## CdSiP2 (I-42d)
DFT-PBEsol results
mean atomic volume: 20.9 Å^3/atom

## orthorhombic beryllium silicon nitride (Pna2₁, No. 33), Co incorporated on the Be sublattice, site fraction 1/8
DFT-HSE06 results
a: 5.007 Å
cell length b: 5.800 Å
c lattice constant: 4.705 Å
⟨d_NN⟩ (dopant site, 4-fold coordination): 1.964 Å
relative change in mean atomic volume: 3.134 %

## InGaAlAs₃ (P3m1, No. 156), neutral As vacancy (next to 3 Al and 1 In), 24-atom host supercell
optPBE-vdW results
remark: doubtful: the moment doesn't fit the electron count, so bands are partly filled on this k-mesh
total magnetization of the cell: 0.888 μ_B
largest single-site spin moment (m_max): 0.043 μ_B

## WRuNi₂ (P4/mmm, No. 123)
MS-B86bl results
electronic density of states near the Fermi level (within about 0.4 eV): 0.741 states/eV per atom

## Ru₂GeSi (001) surface (P2₁, No. 4), 9.5 Å slab
DFT-r2SCAN results
calculated band-gap energy: 0.00 eV
lab value: bulk RuSi0.5Ge0.5 (alloy, P213): band gap = 0.2 eV (electrical transport)

## AcZnAsO (100) surface (P4/nmm, No. 129), 8.3 Å slab
DFT-HSE06 results
calculated band-gap energy: 1.73 eV

## CuZnP2O7 (C2/c)
DFT-PBEsol results
remark: doubtful: the gap is so narrow that the bands may be crossed or inverted
calculated band-gap energy: 0.14 eV

## CdSnZnO₃ (P2₁/m, No. 11), Ga incorporated on the Zn sublattice, site fraction 1/4
BLYP+D3 results
substitution energy: -0.37 eV